Simulation summary

crystal, symmetry, case, theory, remark, result, experiment
spinel CdIn2O4, Fd-3m, -, DFT (PBEsol), -, frequency of the lowest Γ-point optical mode (negative values denote imaginary frequencies) 82.33 1/cm; signed birefringence (n_ε − n_ω) 0.000, -
orthorhombic cesium lead bromide, -, "[001] axis strained by +1.6%, remaining dimensions unchanged", DFT (r2SCAN), -, total (electronic + ionic) dielectric constant 14.2, unstrained CsPbBr3 (Pnma): static permittivity = 20.5 (MHz dielectric measurement)
Al2 Se4 Te1, "I4/m, #87", (001)-plane biaxial strain: -1%, DFT (r2SCAN), -, strain energy per atom 0.715 meV atom⁻¹; mean biaxial stress (tension positive) -0.388 GPa, -
Al5 Ge1, "Cmmm, #65", -, vdW-DF-C09, -, computed bandgap energy 0.00 eV, -
beryllium oxide, "F-43m, #216", -, DFT (LDA), -, atomic volume 6.7 Å³/atom, BeO (P63mc): volume = 6.90 Å³/atom (diffraction)
Mg2CdZnTe4, Pmm2, -, DFT (PBEsol), without LO-TO splitting, maximum zone-center phonon frequency (no LO-TO splitting) 264 1/cm, -
TiW2Sn, Ama2, -, SevenNet-0 (machine-learned potential), -, "G_Hill 71.30 GPa; VRH-averaged elastic modulus E 194.0 GPa; ν (Hill average) 0.360; v_L (polycrystal) 4.989 km s⁻¹; speed of sound (shear waves, polycrystal) 2.333 km s⁻¹; elastic-constant Debye temperature T_D 304.5 K", -
Cd3 Mg1 S1 Te3, "Pm, #6", -, MACE-MPA-0 (machine-learned potential), without LO-TO splitting, maximum zone-center phonon frequency (no LO-TO splitting) 276 1/cm, -
W3Ti, Fm-3m, -, mBEEF, doubtful, D(E) averaged from about 0.2 eV below to about 0.2 eV above E_F 0.751 states/eV per atom, -
Li1 Na1 Te1, "F-43m, #216", -, DFT (PBEsol), -, hole eff. mass (directional harmonic avg.) 0.555 m0; G_Hill 10.47 GPa; VRH-averaged elastic modulus E 27.27 GPa; elastic tensor component C11 39.39 GPa; elastic tensor component C12 14.92 GPa, -
Al1 Co1 Ta1, "Imma, #74", -, DFT (PBEsol), -, computed bandgap energy 0.00 eV, -
cinnabar (mercury sulfide), -, (11-20)-plane biaxial strain: -1.6%, r2SCAN+D3(BJ), -, strain energy per atom 2.081 meV atom⁻¹; mean biaxial stress (tension positive) -0.888 GPa, -